We ran PET-OMAD-S (machine-learned potential) on WTiO4 (Cmmm) (+2.25% uniaxial strain along [001]) and found that its strain energy per atom is 4.627 meV/atom and its uniaxial normal stress (compression negative) is 6.050 GPa.
We ran MACE-MPA-0 (machine-learned potential) on SnMgCSe (R3m, #160) and found that its enthalpy of formation is 0.28 eV/atom.
We ran MACE-MPA-0 (machine-learned potential) on TiFeLa2S6 (Fm-3m, #225) (remark: without LO-TO splitting) and found that its maximum zone-center phonon frequency (no LO-TO splitting) is 335 cm^-1.
When cubic zirconium carbide is calculated with LDA, the cell volume per atom is 12.5 Å^3/atom. As measured, ZrC (Fm-3m) has a volume of 12.98 Å³/atom (298 K, diffraction).
When NiCoTi2Ge2 (Pmn21, #31) is calculated with PBE, the lattice parameter along the a axis is 3.765 angstrom, the length of lattice vector b is 6.255 angstrom, the cell parameter along the c axis is 7.110 angstrom, the theoretical density is 7.112 g/cm^3, the mean nearest-neighbour distance is 2.449 angstrom and the shortest Co nearest-neighbour distance is 2.361 angstrom.
We ran LDA on ZrAl2SrO6 (R32, #155) (remark: doubtful: it includes the strain energy of another functional's geometry) and found that its enthalpy of formation is -3.47 eV/atom.
We ran revPBE on PbMg2Si (P63/mmc, #194) and found that its lowest q = 0 optical phonon frequency ν_opt (minus sign if imaginary) is -100.6 cm^-1.
When tetragonal perovskite barium titanate is calculated with GW (G0W0@PBE), the theoretical energy gap is 3.31 eV. When it is measured, the band gap is 3.05 eV (approximate value).
We ran PBEsol on a nanosheet of YCI (uniaxial strain of +0.75% parallel to the shortest primitive vector) and found that its lattice parameter along the a axis is 3.864 angstrom, its length of lattice vector b is 7.163 angstrom, its mean nearest-neighbour distance is 2.239 angstrom, its distance between the outermost atomic planes is 6.896 angstrom, its shortest C nearest-neighbour distance is 1.326 angstrom and its d_max from C to its first coordination shell is 1.326 angstrom.
When K2NiF4 (I4/mmm) (+3% shear strain between [100] and [001]) is calculated with PBE+U, the largest atomic spin magnetic moment is 1.792 Bohr magnetons. As measured, unstrained K2NiF4 (K2NiF4 type, I4/mmm) has an ordered moment of 2 μB (for Ni).
We ran LDA (VWN) on Pt2SSeTe2 (Pm, #6) (+2% biaxial strain parallel to (001)) and found that its density of states within about 0.2 eV of the Fermi energy is 0.328 states/eV per atom.
When cubic CaRuO3 (Pm-3m) (on the lattice of SrRuO3) is calculated with PBE (remark: doubtful), the largest atomic spin magnetic moment is 1.397 Bohr magnetons.
We ran PBE on Ti5SiN8 (I-4, #82) ([100] axis strained by +2%, remaining dimensions unchanged) and found that its mean nearest-neighbour distance is 1.869 angstrom, its shortest Si nearest-neighbour distance is 1.786 angstrom and its d_max from Si to its first coordination shell is 1.789 angstrom.
We ran LDA on Be2RbBO3F2 (R32, #155) ([0001] axis strained by -3%, remaining dimensions unchanged) and found that its directionally averaged hole effective mass (harmonic mean) is 2.537 m_e.
When GeSi2 (C2/m) (-1.5% biaxial strain in the (001) plane) is calculated with Tersoff (force field), the lowest q = 0 optical phonon frequency ν_opt (minus sign if imaginary) is 153.2 cm^-1.
We ran PET-OMat-S (machine-learned potential) on Ga6CrLaNd (F-43m, #216) and found that its lowest q = 0 optical phonon frequency ν_opt (minus sign if imaginary) is 70.88 cm^-1.